DFT results

## BaInSb [P3m1]
r²SCAN+rVV10 results
shear modulus: 17 GPa
Young's modulus: 44 GPa

## RbNaS (rubidium sodium sulfide) [P4/nmm, no. 129]
r²SCAN+rVV10 results
volume: 27.2 Å³ per atom
experiment: volume = 27.78 Å³/atom (diffraction)

## Ti3NbIn2C2 (titanium niobium indium carbide) [P3m1, no. 156], double counting: fixed, bands: pbesol, kelvin: 600
PBEsol+DMFT at 600 K with a fixed double counting results
magnetic ions' share of the states at the poorer edge of the gap by DMFT, taken as 0 if there is no gap or a wide band sets it: 0.00 %

## LiSi2O4(OH) [C2/m, no. 12]
diffusion Monte Carlo on cohesion (with LDA's fixed nodes, against r²SCAN) results
correction by diffusion Monte Carlo to the cohesive energy: 0.01 eV per atom

## ZnSc3N2 (zinc scandium nitride) [P6_3/mmc, no. 194]
r²SCAN results
shear modulus: 63.3 GPa
Young's modulus: 162 GPa

## Sc2RhSn6 intermetallic [Cmmm, no. 65]
ab initio molecular dynamics (r²SCAN, at a learned potential's melting point) results
volume of the crystal at the calculated melting point, by ab initio dynamics: 23.79 Å³ per atom

## ZrFe4Ge2 (zirconium iron germanide) [Pnnm, no. 58]
r²SCAN results
volume: 14.2 Å³ per atom

## Rb2CoPd2S4 (rubidium cobalt palladium sulfide) [Fmmm, no. 69]
HSE results
formation energy: -0.88 eV per atom

## RbAl(SO4)2 [P-3, no. 147]
HSE results
theoretical band gap: 7.96 eV

## FeB-type TiSi (001) surface [Pnma, no. 62]
r²SCAN results
work function: 3.95 eV

## Ir4ZnAl3 [Pmmm]
r²SCAN results
shear modulus: 132 GPa
Young's modulus: 337 GPa

## Mn5Ga2Si (manganese gallium silicide) [I4/mmm, no. 139], (100) surface
r²SCAN results
work function: 4.51 eV

## Rh4Zn3As [P4/mmm]
r²SCAN+rVV10 results
shear modulus: 81 GPa
Young's modulus: 215.4 GPa

## Sc2FeRu2Rh3B2 [Pbam, no. 55]
r²SCAN results
bulk modulus: 217 GPa

## Mn2FeGa intermetallic [Imm2, no. 44]
r²SCAN results
magnetic moment: 0.00 μB per atom
experiment: Mn2FeGa (tetragonal Heusler (D0_22-type), I4/mmm): saturation moment per atom = 0.1775 μB (5 K, magnetometry)

## Fe6GaAl5 intermetallic [Cmmm, no. 65]
r²SCAN results
magnetic moment: 0.00 μB per atom